First-principles data

According to DFT-HSE06, Li₂MgTiO₄ (lithium magnesium titanium oxide) [Pmn2₁] has a computed electronic band gap of 6.74 eV.
According to DFT-PBE, cubic lead hafnium oxide [Pm-3m] has a computed electronic band gap of 2.39 eV. Measurements on PbHfO3 (perovskite, Pbam) find a band gap of 3.4 eV (optical measurement).
According to HSEsol, Li₄Sn₃Se₅ (lithium tin selenide) [R-3m] has a computed electronic band gap of 0.52 eV.
According to DFT-HSE06, CaNb2O4 [Pmc21] has a computed electronic band gap of 2.05 eV.
At the r2SCAN+rVV10 level, caesium dichloroiodide (CsICl₂) [R-3m] shows a computed electronic band gap of 2.46 eV.
According to r2SCAN+U, Li₃TiV₂O₆ (lithium titanium vanadium oxide) [C2/m] has a computed electronic band gap of 0.33 eV.
According to HSE06 with spin-orbit coupling, LaPdBi [F-43m] has a computed electronic band gap of 0.24 eV. Experiment gives it a band gap of 0.05 eV (polycrystal, thermal activation of resistivity above room temperature).
According to r2SCAN+rVV10, Lu3Zn2P3S2 [R3m] has a computed electronic band gap of 0.52 eV.
At the DFT-HSE06 level, magnesium telluride (MgTe) [Fm-3m] shows a computed electronic band gap of 1.08 eV. Measurements on MgTe (phase not stated) find a band gap of 3.5 eV (approximate).
According to DFT-HSE06, MoO3 [P21/m] has a computed electronic band gap of 0.00 eV. As measured, MoO3 (Pnma) has an optical gap of 3.05 eV (approximate).
At the DFT-HSE06 level, YWO₄Cl [C2/m] shows a computed electronic band gap of 4.53 eV.
According to an optimally tuned hybrid, LiAl3P2S2 [Pmc21] has a computed electronic band gap of 3.88 eV.
According to r2SCAN+U, Rb₅Mn₆F₁₇ (rubidium manganese fluoride) [Cmmm] has a computed electronic band gap of 4.23 eV.
At the HSEsol level, K3AgCl6 [P21/c] shows a computed electronic band gap of 1.53 eV.
According to HSEsol, Rb₂AgAuCl₆ (rubidium silver gold chloride) [I4/mmm] has a computed electronic band gap of 1.34 eV.
At the rev-vdW-DF2 level, GeO2 [P-31m] shows a computed electronic band gap of 3.35 eV. Measurements on GeO2 (rutile, P42/mnm) find a band gap of 4.68 eV.
According to DFT-HSE06, Cs5Bi3B2S10 [P2/m] has a computed electronic band gap of 2.12 eV.
At the DFT-HSE06 level, Na2LiN [Fm-3m] shows a computed electronic band gap of 1.15 eV.
According to DFT-r2SCAN, potassium vanadium trioxide (KVO₃) [R-3] has a computed electronic band gap of 3.72 eV. In experiments on KVO3 (Pbcm), the band gap is 3.1 eV (powder, 295 K, diffuse reflectance).
According to DFT-HSE06, intermetallic Ru₂TaIn [Fm-3m] has a computed electronic band gap of 0.41 eV.
According to DFT-r2SCAN, ScTiGe₂ (scandium titanium germanide) [Amm2] has a computed electronic band gap of 0.00 eV.
At the DFT-HSE06 level, manganese diantimonide (MnSb₂) [I2₁2₁2₁] shows a computed electronic band gap of 0.61 eV.
At the DD-r2SCANH with spin-orbit coupling level, RbF·2H2O [I4/mcm] shows a computed electronic band gap of 10.73 eV.
According to DFT-r2SCAN, KZn₂InF₆ (potassium zinc indium fluoride) [P4/mmm] has a computed electronic band gap of 3.34 eV.
According to DFT-r2SCAN, PaZrIr6 [P4/mmm] has a computed electronic band gap of 0.00 eV.
At the DD-RSH-CAM with spin-orbit coupling level, Ruddlesden–Popper Cs2SnI2Cl2 [I4/mmm] shows a computed electronic band gap of 2.54 eV. Experimentally, it has an optical gap of 2.62 eV.
According to DFT-HSE06, Mg₂Ga₂S₅ (magnesium gallium sulfide) [P-3m1] has a computed electronic band gap of 2.29 eV.
According to DFT-HSE06, PbBiU4N4 [P4/mmm] has a computed electronic band gap of 0.00 eV.
At the r2SCAN+U level, MoReO₆ (molybdenum rhenium oxide) [P4/nmm] shows a computed electronic band gap of 0.00 eV.
According to DFT-r2SCAN, Sr₂NiH₂O₂ [I4/mmm] has a computed electronic band gap of 1.18 eV.
According to DFT-HSE06, LaLuS3 [Cmcm] has a computed electronic band gap of 1.50 eV.
At the DFT-HSE06 level, Al₄SiC₄ [P6₃mc] shows a computed electronic band gap of 1.93 eV. As measured, it has a band gap of 2.5 eV (hexagonal wurtzite-type Al4SiC4, phase modulated spectroscopic ellipsometry).